DFT results

Within PBE+D3(BJ), the (110) surface of orthorhombic tridymite (SiO2) (space group C2221) (13.2 Å film) is found to have a theoretical smallest direct gap of 1.533 eV. Experiment gives bulk SiO2 (P42/mnm) an optical gap of 8.75 eV (single crystal, 290 K, optical absorption threshold).
ordered SnS0.5Se0.5(11-20) surface (space group R-3m) (film thickness 8.3 Å) was studied in HSE06 hybrid DFT, where its theoretical smallest direct gap equals 1.315 eV.
A sheet of BiSb3Se2Te4 (space group Cm) (N = 2 layers) was studied in HSE06 hybrid DFT, where its theoretical smallest direct gap equals 0.710 eV.
SiGe2N4(010) surface (space group P2_1/m) (film thickness 4.5 Å) was studied in PBE0@PBE, where its theoretical smallest direct gap equals 2.494 eV.